Mg2GeO4 (P4122) was studied in HSE06 (remark: without LO-TO splitting), where its highest phonon wavenumber at q = 0 (without LO–TO splitting) equals 740 cm^-1. As measured, Mg2GeO4 (Fd-3m) has a highest zone-centre phonon of 777 cm⁻¹ (powder, Raman).

Sr$_{2}$ZrSnSi$_{2}$O$_{10}$ (P-1) was studied in r2SCAN (remark: without LO-TO splitting), where its highest phonon wavenumber at q = 0 (without LO–TO splitting) equals 952 cm^-1.